Computed values

Calculations on MgY$_{2}$Ir$_{2}$ (Immm, no. 71) (1.5 GPa) with PET-OMat-S (machine-learned potential) (remark: without LO-TO splitting) yield a top optical phonon of 321 cm⁻¹.
With r²SCAN, we obtain for gamma-germanium nitride (5 GPa) (remark: without LO-TO splitting) a top optical phonon of 880 cm⁻¹. As measured, Ge3N4 (Fd-3m) at ambient pressure has a highest zone-centre phonon of 856 cm⁻¹ (powder, Raman spectroscopy).